Calculated properties

## ScMgRbN2 (space group P-4m2, tetragonal)
GGA-PBE results
bulk modulus: 46 GPa

## Al3Cu3Ru2 (space group P-6m2, hexagonal)
SevenNet-l3i5 (machine-learned potential) results
lowest optical phonon frequency at Γ (imaginary shown as negative): -74.15 cm-1

## ZrTi2Mo3N6 (space group P3m1)
BLYP results
mean density of states in a window of roughly ±0.4 eV centred on EF: 0.543 states/eV per atom

## bridgmanite (MgSiO3) (space group Pnma), +0.75% uniaxial strain along [100]
GGA-PBEsol results
mean atomic volume: 8 Å³/atom
observed: unstrained MgSiO3 (Pnma): volume = 8.13 Å³/atom (diffraction)